Simulation summary

ordered Cs0.25K0.25Rb0.5NaTe (space group I4mm)
functional: DFT (PBEsol)
shear modulus (Hill average): 8.50 GPa
Young's modulus (Hill average): 21.88 GPa
elastic constant C11: 29.76 GPa
elastic constant C12: 7.95 GPa
elastic constant C13: 13.27 GPa

Rb2HOBr (space group P21/m), uniaxially strained by +1% along [001], zero transverse strain
functional: DFT (PBEsol)
static permittivity: 6.8

NiGe (space group P4/nmm)
functional: rVV10
density of states within about 0.2 eV of the Fermi level: 0.351 states/eV per atom
mean Fermi velocity: 5.421 10⁵ m/s

A15 PtCr3
functional: r2SCAN-L
volume: 12.5 Å³ per atom
expt.: volume 13.03 Å³/atom (diffraction)

cubic FeBaO3, under 6 GPa
functional: PBEsol+DMFT
calculated band gap: 0.00 eV

In4Sc3Si2 (space group P-62m)
functional: r2SCAN meta-GGA
resistivity from phonons at 300 K (in the basal plane): 72.45 μΩ cm
resistivity from phonons at 300 K (along c): 125.3 μΩ cm
electron-phonon coupling constant λ: 0.547
electrons' mean free path at 300 K: 3.042 nm

VP4 (space group C2/m)
functional: PET-OMat-S (machine-learned potential)
energy of formation: -0.33 eV per atom

Ru3Ti (space group Pm-3m)
functional: DFT (PBEsol)
energy of formation: -0.19 eV per atom

La2CN2O2 (space group P-3m1)
functional: r2SCAN meta-GGA
static permittivity: 13.1

B2 VRu (space group Pm-3m)
functional: HISS
volume: 13.0 Å³ per atom
expt.: volume 13.50 Å³/atom (diffraction)

SnTiZr2 (space group P4/mmm)
functional: HSE06 hybrid DFT
volume: 20.8 Å³ per atom

ZnAlSbTe (space group R3m)
functional: HSE06 hybrid DFT
energy of formation: -0.44 eV per atom

GaScF6 (space group R-3)
functional: PET-MAD-S 1.6 (machine-learned potential)
elastic constant C44: 45.88 GPa
Poisson's ratio (Hill average): 0.033
longitudinal speed of sound in a polycrystal: 4.222 km/s
transverse speed of sound in a polycrystal: 2.935 km/s
elastic Debye temperature: 400.6 K

AuBa2P (space group Fm-3m)
functional: PET-OMAD-S (machine-learned potential)
energy of formation: -0.84 eV per atom

ordered Sr0.75Ca0.25Se2 (space group P2), uniaxial strain ε = +1.6% along [001]
functional: HSE06 hybrid DFT
remark: without LO-TO splitting
top optical phonon: 263 cm⁻¹

InAl6P6As (space group R3m), on the lattice of GaAl6P6As
functional: revPBE0
calculated smallest direct gap: 3.657 eV

MgHf3N4 (space group Pm-3m)
functional: PET-OMAD-S (machine-learned potential)
energy of formation: -1.80 eV per atom

Sc2SbSe (space group R-3m)
functional: r2SCAN meta-GGA
calculated band gap: 0.00 eV

Cd2Zn2RhSc (space group Imm2)
functional: r2SCAN meta-GGA
remark: doubtful: the cell and its end members may not have kept one structure
energy of mixing from ScRhZn4 and ScRhCd4 in the F-43m structure: 53.56 meV/atom

ordered Ba0.5Sr0.5Pb2Te3 (space group C2/m), uniaxial strain ε = -2.4% along [010]
functional: DFT (PBEsol)
calculated smallest direct gap: 1.265 eV

InPd6Zr (space group P4/mmm)
functional: optB88-vdW
remark: doubtful: it includes the strain energy of another functional's geometry
energy of formation: -0.67 eV per atom

LaNi3Ag2 (space group Cmmm)
functional: r2SCAN+rVV10
density of states within about 0.2 eV of the Fermi level: 0.593 states/eV per atom

ordered Sn0.25Ge1.75C (space group P3m1), uniaxial strain ε = +0.5% along [11-20]
functional: AM05
density of states within about 0.4 eV of the Fermi level: 0.144 states/eV per atom

spinel CdIn2O4 (space group Fd-3m), +2.4% biaxial strain in the (111) plane
functional: SOGGA11
calculated band gap: 1.48 eV

RuAl (space group P4/mmm)
functional: r2SCAN meta-GGA
resistivity from phonons at 300 K (in the basal plane): 6.795 μΩ cm
resistivity from phonons at 300 K (along c): 6.797 μΩ cm
electron-phonon coupling constant λ: 0.382
electrons' mean free path at 300 K: 8.867 nm
expt.: RuAl (Pm-3m): resistivity 14.3 μΩ cm (polycrystal, 300 K, van der Pauw)

ordered Cs0.5Rb0.5CdP (space group P4mm)
functional: r2SCAN meta-GGA
hole mass (harmonic mean over directions): 0.521 m_e

ZnBa2O2BrCl (space group Cm)
functional: HISS+SOC
volume: 24.1 Å³ per atom

BiLi2Na (space group R3m)
functional: SG4
energy of formation: -0.39 eV per atom

Ga2La3 (space group I4/mmm)
functional: HSEsol
density of states within about 0.2 eV of the Fermi level: 0.973 states/eV per atom

W3Nb (space group P42/mmc)
functional: r2SCAN+SOC
volume: 16.6 Å³ per atom

Y3Ag2Ga (space group P4/mmm)
functional: r2SCAN meta-GGA
remark: without LO-TO splitting
top optical phonon: 157 cm⁻¹

Li5PS (space group P4/mmm)
functional: DFT (PBEsol)
mean electron mass: 0.51 electron masses